compound; symmetry; system; functional; remark; result; experimental value
sodium hydrogen sulfide; P4/nmm, no. 129; -; DFT-LDA; -; volume 16.8 A^3/atom; -
K2TeCl4Br2; I4/mmm; -; vdW-DF-cx; -; ΔHf -1.44 eV atom⁻¹; -
Al3Cu3Ir2; P3m1, no. 156; -; DFT-LDA; -; mean density of states in a window of roughly ±0.2 eV centred on EF 0.327 states/eV per atom; -
Pt2SnS3Se3; P3m1, no. 156; -; EV93; -; calculated smallest valence-to-conduction band gap at the same k-point 1.168 eV; -
Li2SrBaP2; P-3m1, no. 164; -; MACE-MPA-0 (machine-learned potential); -; frequency of the lowest Γ-point optical mode (negative values denote imaginary frequencies) 72.10 cm⁻¹; -
CH7N7O4; Pc, no. 7; -; LAK; doubtful; directional harmonic mean hole mass ⟨1/mh*⟩⁻¹ 4.589 m_e; -
demicheleite-(Br) (BiSBr); Pnma; +2.4% biaxial strain in the (010) plane; r2SCAN+D3(BJ); -; electron effective mass m* 0.43 m_e; -
In2Cu9Ge; P4/mmm, no. 123; -; DFT (PBEsol); -; volume 13.1 A^3/atom; -
Sr2MnMoO6; I4/m; -; vdW-DF-cx; doubtful: it includes the strain energy of another functional's geometry; ΔHf -2.67 eV atom⁻¹; -
CoRuSi4; R-3m, no. 166; pressurized to 10 GPa; r2SCAN meta-GGA; -; volume 13.0 A^3/atom; -
Al2Sr3Ge2; Immm, no. 71; under biaxial strain of -2.25% in the (100) plane; DFT (PBEsol); -; calculated energy gap 0.00 eV; -
ilmenite-type zinc metagermanate; R-3, no. 148; +0.75% shear, axes [0001] and [1-100]; DFT (PBEsol); -; electron effective mass m* 0.23 m_e; -
InTlK2Sb2; Cm, no. 8; -; DFT-LDA; -; ΔHf -0.33 eV atom⁻¹; -
ZnWO4; I41/a; -; MACE-MPA-0 (machine-learned potential); -; volume 11.8 A^3/atom; ZnWO4 (P2/c): volume = 11.03 Å³/atom (diffraction)
Pt2Hf2S3Se5; P3m1, no. 156; -; PET-MAD-S 1.6+D3(BJ) (machine-learned potential); -; ΔHf -1.09 eV atom⁻¹; -
Ca3In3Sn2VO14; P321; -; DFT (PBEsol); doubtful; k (589 nm) 0.381; -
C6H5ClN2; P-1; -; HSE06+D3; -; calculated smallest valence-to-conduction band gap at the same k-point 3.562 eV; -
BiIrCa2O6; R-3, no. 148; -; MACE-MPA-0 (machine-learned potential); -; volume 13.9 A^3/atom; -
TaSiCSn; Pmm2, no. 25; -; r2SCAN meta-GGA; doubtful; mean density of states in a window of roughly ±0.2 eV centred on EF 0.592 states/eV per atom; -
Nb2VPt; P42/mmc; spins alternating (100) planes; r2SCAN meta-GGA; -; total magnetic moment per atom 0.00 μB/atom; -
AgCu4Pd; F-43m, no. 216; -; r2SCAN meta-GGA; -; volume 13.1 A^3/atom; -
dicobalt carbide; P-31m, no. 162; lattice parameters set to Co2N values; r2SCAN meta-GGA; -; "average nearest-neighbor distance ⟨dNN⟩ 1.879 Å; ⟨d⟩ from the C site to its 6 NNs 1.886 Å"; -
PtCs2TeO6; P-3m1, no. 164; -; revTPSS; doubtful; directional harmonic mean hole mass ⟨1/mh*⟩⁻¹ 5.299 m_e; -
VAg3; Pm-3m; -; r2SCAN meta-GGA; -; volume 17.3 A^3/atom; -